hybrid DFT (HSE06) run on RbCsGe2Cl6 (Pm, No. 6), +1.6% uniaxial strain along [100] finished: computed energy band gap = 4.68 eV
DFT (r2SCAN) run on TiTa5C6 (C2/m, No. 12), -3% biaxial strain in the (001) plane finished: computed energy band gap = 0.00 eV
DFT (r2SCAN) run on SnHfTe2Se2 (C2, No. 5), +1.5% uniaxial strain along [100], other dimensions held finished: computed energy band gap = 0.70 eV
PBEsol+D3(BJ) run on Al7GaN8 (Cm, No. 8), at 7.5 GPa finished: computed energy band gap = 4.08 eV
DFT (PBEsol) run on wurtzite CdS (P63mc), -1% uniaxial strain along [11-20] finished: computed energy band gap = 1.06 eV; vs experimental value: unstrained CdS (hexagonal, P63mc): band gap = 2.42 eV
HSE06@PBE run on LaOBiS2, two-dimensional (2D) nanosheet, +1.6% biaxial strain in its plane finished: computed energy band gap = 1.35 eV
DFT (r2SCAN) run on In3Cu (P63/mmc, No. 194) finished: computed energy band gap = 0.00 eV
GW (G0W0 from LDA) run on SrZrO3 (P4mm), on the lattice of SrTiO3 finished: computed energy band gap = 5.53 eV
GW (G0W0 from PBEsol) run on alpha-dilithium oxide finished: computed energy band gap = 7.29 eV; vs experimental value: band gap = 8.0 eV (single crystal)
rVV10 run on SiGe (P3m1) finished: computed energy band gap = 0.49 eV; vs experimental value: Si0.5Ge0.5 (alloy, amorphous): optical gap = 1.43 eV (film, hydrogenated a-Si,Ge:H, about 50 at.% Ge, magnetron sputtered, Tauc plot)
AM05+SOC run on fluorite-type tin(IV) oxide (Fm-3m, No. 225) finished: computed energy band gap = 0.20 eV; vs experimental value: SnO2 (rutile, P42/mnm): band gap = 3.8 eV (powder, UV-vis-NIR diffuse reflectance)
rev-vdW-DF2 run on Ge2ScGaS5 (P3m1, No. 156) (remark: doubtful: the gap is so narrow that the bands may be crossed or inverted) finished: computed energy band gap = 0.05 eV